DFT-PBEsol gives orthorhombic ordered Mg$_{0.5}$Cd$_{0.5}$S(010) surface [Pmmn, orthorhombic] (film 10.6 angstroms in thickness) a computed minimum vertical band gap of 1.464 eV.

DFT-r2SCAN gives orthorhombic CdZn$_{4}$S$_{2}$Se$_{3}$(100) surface [Imm2, orthorhombic] (film 5.9 angstroms in thickness) a computed minimum vertical band gap of 2.304 eV.

HSE12 gives orthorhombic CaBiO$_{2}$I(110) surface [Cmcm, orthorhombic] (film 5.2 angstroms in thickness) a computed minimum vertical band gap of 4.617 eV.

DFT-HSE06 predicts that SnGeO3 [R-3] has a computed minimum vertical band gap of 3.972 eV.

r²SCAN+D3(BJ) predicts that an ultrathin sheet of monoclinic TeSe$_{2}$ [C2, monoclinic] (5L) has a computed minimum vertical band gap of 1.206 eV.

DFT-HSE06 predicts that monoclinic Ag$_{2}$SiSe$_{3}$ [P2$_{1}$/c, monoclinic] has a computed minimum vertical band gap of 1.812 eV.

DFT-HSE06 predicts that tetragonal Ag$_{3}$Te(100) surface [I4/mmm, tetragonal] (film 4.3 angstroms in thickness) has a computed minimum vertical band gap of 0.705 eV.

DFT-HSE06 predicts that orthorhombic SnGeSSe(100) surface [Pmmn, orthorhombic] (film 8.0 angstroms in thickness) has a computed minimum vertical band gap of 1.319 eV.

MS1 gives tetragonal Rb$_{2}$OsO$_{4}$(101) surface [I$\bar{4}$2m, tetragonal] (film 10.2 angstroms in thickness) a computed minimum vertical band gap of 1.419 eV.

In experiments on P (black phosphorus (phosphorene), Cmce), the band gap is 2.0 eV (monolayer, direct, approximate). HSE06+D3(BJ) predicts that an ultrathin sheet of trigonal P [P$\bar{3}$m1, trigonal] (2L) has a computed minimum vertical band gap of 2.566 eV.

r²SCAN+D3(BJ) gives orthorhombic NaCuZrTe$_{3}$ [Pnma, orthorhombic] a computed minimum vertical band gap of 0.222 eV.

DFT-r2SCAN gives orthorhombic BeHgS$_{2}$ [Pna2$_{1}$, orthorhombic] a computed minimum vertical band gap of 1.975 eV.

DFT-HSE06 gives tetragonal Ba$_{2}$HfS$_{2}$Se$_{2}$ [I4/mmm, tetragonal] a computed minimum vertical band gap of 1.444 eV.

DFT-HSE06 predicts that a thin (110)-oriented layer of Ba$_{2}$CaTeO$_{6}$ (ca. 12 Å thick, outermost oxygen exchanged for selenium) has a computed minimum vertical band gap of 1.969 eV.

DFT-HSE06 predicts that monoclinic MgCdZnTe$_{3}$(010) surface [Cm, monoclinic] (film 8.9 angstroms in thickness) has a computed minimum vertical band gap of 2.732 eV.

HSE12s gives monoclinic Ca$_{5}$MgS$_{6}$ [C2/m, monoclinic] a computed minimum vertical band gap of 4.266 eV.

HSE12+SOC predicts that the (11-20) surface of KNaHg2Br6 [R-3] (14.2 Å film) has a computed minimum vertical band gap of 3.935 eV.

DFT-r2SCAN predicts that the (10-10) surface of SrNiO3 [P63mc] (9.3 Å film) has a computed minimum vertical band gap of 1.889 eV.

DFT-r2SCAN gives trigonal NaIrS$_{2}$ [P$\bar{3}$m1, trigonal] a computed minimum vertical band gap of 1.587 eV.

HSE12 predicts that Ge5Si [P21] has a computed minimum vertical band gap of 1.367 eV.

DFT-PBEsol predicts that monoclinic In$_{3}$Al$_{2}$P$_{4}$As(100) surface [C2, monoclinic] (film 18.2 angstroms in thickness) has a computed minimum vertical band gap of 0.922 eV.

HSE12+SOC gives a thin (110)-oriented layer of HfO$_{2}$ (ca. 11 Å thick, outermost oxygen exchanged for sulfur) (remark: doubtful) a computed minimum vertical band gap of 0.837 eV.

HISS gives tetragonal Al$_{3}$AsSb$_{2}$(100) surface [I$\bar{4}$m2, tetragonal] (film 6.4 angstroms in thickness) a computed minimum vertical band gap of 1.088 eV.

Measurements on bulk SnO (P4/nmm) find a smallest direct gap of 2.27 eV. DFT-HSE06 predicts that an ultrathin sheet of orthorhombic SnO [Pca2$_{1}$, orthorhombic] (2L) has a computed minimum vertical band gap of 2.954 eV and a direction-averaged hole mass m$_{h}$ (harmonic mean) of 2.016 m₀.

DFT-r2SCAN gives a thin (010)-oriented layer of BaMgF$_{4}$ (approximately 7 Å thick) a computed minimum vertical band gap of 7.660 eV.

DFT-HSE06 gives tetragonal Rb$_{2}$PdBr$_{4}$Cl$_{2}$ [I4/mmm, tetragonal] a computed minimum vertical band gap of 1.770 eV.

As measured, BiSBr (Pnma) has a smallest direct gap of 2.03 eV (film, photothermal deflection spectroscopy). HSE06+D3 predicts that BiSBr [P21/m] has a computed minimum vertical band gap of 2.617 eV.

TM gives triclinic ordered In$_{0.5}$Al$_{0.5}$Se(010) surface [P$\bar{1}$, triclinic] (film 10.1 angstroms in thickness) a computed minimum vertical band gap of 1.548 eV.

HLE16 predicts that an ultrathin sheet of plumboselite (Pb$_{3}$SeO$_{5}$) (2L) has a computed minimum vertical band gap of 3.691 eV.

PBEsol+U gives trigonal MgZn$_{2}$F$_{6}$ [P$\bar{3}$1m, trigonal] a computed minimum vertical band gap of 5.213 eV.

DFT-HSE06 gives the (010) surface of BaGaSnSb3 [P21/m] (9.0 Å film) (remark: doubtful: the gap is so narrow that the bands may be crossed or inverted) a computed minimum vertical band gap of 0.063 eV.

HSE03 gives tetragonal Hf$_{2}$Ni$_{2}$GaBi [I$\bar{4}$2d, tetragonal] a computed minimum vertical band gap of 0.325 eV.